First-principles data

With HSE06, we obtain for Cu2GeHgS2Te2 in Fmm2, No. 42 (-1.6% biaxial strain in the (010) plane) an energy relative to the unstrained cell of 4.166 meV/atom and a mean in-plane stress, positive in tension of -1.740 GPa.
Calculations on Föppl-structure dilithium peroxide (-1.5% uniaxial strain along [11-20], other dimensions held) with PBEsol (remark: without LO-TO splitting) yield a highest zone-center phonon of 830 cm⁻¹. Measurements on unstrained LiO (P63/mmc) find a highest zone-centre phonon of 790 cm⁻¹ (powder, Raman).
With AM05, we obtain for N6TaW5 in P3m1, No. 156 a volume of 12 Å³ per atom.
With OFR2, we obtain for Rh3SiY2 in R-3m, No. 166 a volume of 17 Å³ per atom.
Calculations on titanium monoarsenide in P63/mmc, No. 194 (+4.5% uniaxial strain along [11-20]) with LAK yield a volume of 18 Å³ per atom.
With PBEsol, we obtain for FRb3Te in Pm-3m, No. 221 (+1% biaxial strain in the (001) plane) a lowest optical phonon at the zone centre (negative if imaginary) of 45.53 cm⁻¹.
With r2SCAN+D3(BJ), we obtain for N2VZr in Pmma, No. 51 a volume of 10 Å³ per atom.
Calculations on Pt2ScY in Amm2, No. 38 with PET-MAD-S 1.6 (machine-learned potential) yield a shear modulus (Hill average) of 33.08 GPa, a Young's modulus (Hill average) of 90.28 GPa, a Poisson's ratio (Hill average) of 0.364, a longitudinal speed of sound in a polycrystal of 3.809 km/s, a transverse speed of sound in a polycrystal of 1.760 km/s and an elastic Debye temperature of 216.1 K.
Calculations on OSc2 in P4/nmm, No. 129 with HSE03 yield a lowest optical phonon at the zone centre (negative if imaginary) of 162.8 cm⁻¹.
With PET-OMat-S (machine-learned potential), we obtain for Al5Ni in P-3m1, No. 164 a formation energy of -0.1 eV per atom.
Calculations on Al2Ir in Immm, No. 71 with RPA@r2SCAN (remark: doubtful: it includes the strain energy of another functional's geometry) yield a formation energy of -0.8 eV per atom.
Calculations on BrSbTe in P3m1, No. 156 (on the lattice of TeAsBr) with HSE06+D3(BJ) yield a calculated band gap of 0.3 eV.
With r²SCAN, we obtain for ordered Ga0.5Al0.5N in R-3m, No. 166 (at 12 GPa) a calculated smallest direct gap of 3.928 eV.
Calculations on Cd2MgTe4Zn in Amm2, No. 38 with PBEsol yield a volume of 32 Å³ per atom.
Calculations on InGa2AlSb4 in P-42m with r²SCAN yield a calculated band gap of 0.5 eV.
Calculations on IrMo2 in I4/mmm, No. 139 with RPA@r2SCAN yield a formation energy of -0.1 eV per atom.
Calculations on AlMoTaTi in F-43m, No. 216 with PET-OMAD-S (machine-learned potential) yield a formation energy of -0.2 eV per atom.
With OFR2, we obtain for CdHg2SeTe2 in Imm2, No. 44 (at 3 GPa) a volume of 31 Å³ per atom.
With LDA, we obtain for CsO3RbSn2 in R-3m, No. 166 (at 6 GPa) a volume of 20 Å³ per atom.
Calculations on AlCuIn4Te8 in P-42m, No. 111 with PET-OMAD-S (machine-learned potential) yield a volume of 33 Å³ per atom.
Calculations on AlAsGa2InN3 in Pm, No. 6 with PBEsol yield a volume of 15 Å³ per atom.
Calculations on TiNbZr4Zn6 in I4/mmm with HSE06 (remark: doubtful: the cell and its end members may not have kept one structure) yield an energy of mixing from TiZr2Zn3 and NbZr2Zn3 in the P4/mmm structure of 6.873 meV/atom.
With BEEF-vdW, we obtain for ordered ZnSe0.75Te0.25 in R3m, No. 160 an electron effective mass of 0.08 electron masses.
Calculations on Al2GaN2P in P3m1, No. 156 (-2.25% uniaxial strain along [11-20], other dimensions held) with PBEsol (remark: doubtful) yield a Drude plasma energy (mean over directions) of 2.611 eV.